DFT results

α-Ca(BH4)2 in Fddd, No. 70 was studied in r2SCAN, where its calculated energy gap equals 5.4 eV.

monoclinic Y2MoO6 was studied in r2SCAN, where its calculated energy gap equals 2.4 eV.

BaMnBiF in P4/nmm, No. 129 was studied in r²SCAN+rVV10, where its calculated energy gap equals 1.0 eV.

Within HSE06, a statistically disordered mixed crystal of Cu2ZnGe0.75Sn0.25S4 in I-42m, No. 121 is found to have a calculated energy gap of 1.5 eV.

Within r²SCAN+rVV10, MoSeS in P-6m2, No. 187 is found to have a calculated energy gap of 0.7 eV. Measurements on MoSeS (P3m1) find an optical gap of 1.68 eV (film, 1 layer, photoluminescence).

Within HSE06, a statistically disordered mixed crystal of YV0.25Co0.75O3 in Pnma, No. 62 is found to have a calculated energy gap of 1.6 eV.

Within HSE06, a random alloy of Cu2CdSn0.333Ge0.667Se4 in I-42m is found to have a calculated energy gap of 0.8 eV.

Within HSE06, a statistically disordered mixed crystal of Sr0.375Ba0.625Gd2O4 in Pnma, No. 62 is found to have a calculated energy gap of 4.8 eV.

Sr6CaSn(BO3)6 in R-3, No. 148 was studied in r2SCAN, where its calculated energy gap equals 4.8 eV.

A statistically disordered mixed crystal of Hf0.486Zr0.514S2 in P-3m1, No. 164 was studied in HSE06, where its calculated energy gap equals 1.7 eV.

Within HSE06, a statistically disordered mixed crystal of Fe0.5Al0.5BO3 in R-3c, No. 167 is found to have a calculated energy gap of 3.8 eV.

Within HSE06, a random alloy of GdTi0.75Fe0.25O3 in Pnma is found to have a calculated energy gap of 1.6 eV.

Within r²SCAN+rVV10, Tl2AuAsBr6 in P1 is found to have a calculated energy gap of 2.0 eV.

Within HSE06, a statistically disordered mixed crystal of Sn0.381Ge0.619O2 in P4_2/mnm, No. 136 is found to have a calculated energy gap of 3.1 eV.

A statistically disordered mixed crystal of YNb0.75Ta0.25O4 in C2/c, No. 15 was studied in HSE06, where its calculated energy gap equals 5.3 eV.

A statistically disordered mixed crystal of LaLu0.75Rh0.25O3 in Pnma, No. 62 was studied in HSE06, where its calculated energy gap equals 3.3 eV.

A statistically disordered mixed crystal of Bi0.429Sb3.571GeTe7 in P-3m1, No. 164 was studied in HSE06, where its calculated energy gap equals 0.6 eV.

Within r2SCAN, SrS in Pm-3m is found to have a calculated energy gap of 2.2 eV. In experiments on SrS (Fm-3m), the band gap is 4.1 eV (298 K).

monoclinic Cu2SiS3 in Cc was studied in r2SCAN, where its calculated energy gap equals 1.6 eV. Experimentally, it has a band gap of 2.56 eV (powder).

Mn3VTe8 in R-3m, No. 166 was studied in r²SCAN+rVV10, where its calculated energy gap equals 0.0 eV.

A statistically disordered mixed crystal of In0.104Ga0.896Se in P6_3/mmc, No. 194 was studied in HSE06, where its calculated energy gap equals 1.8 eV.

A random alloy of Hg0.25Mn0.75Se in F-43m was studied in HSE06, where its calculated energy gap equals 2.0 eV.

A random alloy of Ni0.875Sn0.125O in Fm-3m was studied in HSE06, where its calculated energy gap equals 1.3 eV.

Within r²SCAN+rVV10, NiS2 in R-3m is found to have a calculated energy gap of 0.1 eV. In experiments on NiS2 (cubic pyrite, Pa-3), the band gap is 0.5 eV (optical spectroscopy).

A statistically disordered mixed crystal of SrMo0.75Fe0.25O3 in P4/mmm, No. 123 was studied in HSE06, where its calculated energy gap equals 0.7 eV.

A statistically disordered mixed crystal of Cu0.375Ag0.625GaS2 in I-42d, No. 122 was studied in HSE06, where its calculated energy gap equals 2.1 eV.

A statistically disordered mixed crystal of NbV0.75P0.25O5 in Pnma, No. 62 was studied in HSE06, where its calculated energy gap equals 3.5 eV.

A statistically disordered mixed crystal of Zr0.619W0.381S2 in P-3m1, No. 164 was studied in HSE06, where its calculated energy gap equals 0.6 eV.

Within HSE06, a statistically disordered mixed crystal of La0.75Y0.25ScO3 in Pnma, No. 62 is found to have a calculated energy gap of 5.9 eV.

Within HSE06, a statistically disordered mixed crystal of Ni0.938Cu0.062O in Fm-3m, No. 225 is found to have a calculated energy gap of 3.0 eV.

A statistically disordered mixed crystal of W0.381Mo0.619S2 in P6_3/mmc, No. 194 was studied in HSE06, where its calculated energy gap equals 1.5 eV.

Within r2SCAN, ordered CuAlSe0.5S1.5 in C2, No. 5 is found to have a calculated energy gap of 2.0 eV.